{"compound": "W2Mo", "space_group": "I4/mmm", "method": "GGA-PBEsol", "remark": "without LO-TO splitting", "highest Γ-point phonon frequency [cm⁻¹]": 247}
{"compound": "MgBe2N2", "space_group": "P-3m1", "system": "4.5 GPa", "method": "GGA-PBEsol", "remark": "without LO-TO splitting", "highest Γ-point phonon frequency [cm⁻¹]": 810}
{"compound": "L12 TaIr3", "method": "PET-OMAD-S (machine-learned potential)", "remark": "without LO-TO splitting", "highest Γ-point phonon frequency [cm⁻¹]": 171}
{"compound": "β-cristobalite SiO2", "space_group": "I-42d", "system": "under biaxial strain of +2% in the (001) plane", "method": "GGA-PBEsol", "remark": "without LO-TO splitting", "highest Γ-point phonon frequency [cm⁻¹]": 1125, "lab value": "unstrained SiO2 (rutile (stishovite), P42/mnm): highest zone-centre phonon = 967 cm⁻¹ (Raman scattering)"}
{"compound": "LaCu2", "space_group": "P6/mmm", "method": "GGA-PBEsol", "remark": "without LO-TO splitting", "highest Γ-point phonon frequency [cm⁻¹]": 193}
{"compound": "B2 RuAl", "space_group": "Pm-3m", "system": "at 5 GPa", "method": "WC", "remark": "without LO-TO splitting", "highest Γ-point phonon frequency [cm⁻¹]": 335}
{"compound": "hcp Sc", "space_group": "P63/mmc", "system": "at 6 GPa", "method": "PET-OMAD-S (machine-learned potential)", "remark": "without LO-TO splitting", "highest Γ-point phonon frequency [cm⁻¹]": 226, "lab value": "Sc (P63/mmc) at ambient pressure: highest zone-centre phonon = 230.5 cm⁻¹ (inelastic neutron scattering)"}
{"compound": "rock-salt TiC", "space_group": "Fm-3m", "system": "3 GPa", "method": "LDA", "remark": "without LO-TO splitting", "highest Γ-point phonon frequency [cm⁻¹]": 564}
{"compound": "ZrWN", "space_group": "P3m1", "method": "PET-OMat-S (machine-learned potential)", "remark": "without LO-TO splitting", "highest Γ-point phonon frequency [cm⁻¹]": 546}
{"compound": "YAlN2", "space_group": "P3m1", "system": "1.5 GPa", "method": "GGA-PBEsol", "remark": "without LO-TO splitting", "highest Γ-point phonon frequency [cm⁻¹]": 714}
{"compound": "MgB2", "space_group": "P6/mmm", "system": "on the lattice of LuB2", "method": "GGA-PBEsol", "remark": "without LO-TO splitting", "highest Γ-point phonon frequency [cm⁻¹]": 639}
{"compound": "AgCu2Al", "space_group": "P-6m2", "method": "PET-OMat-S (machine-learned potential)", "remark": "without LO-TO splitting", "highest Γ-point phonon frequency [cm⁻¹]": 251}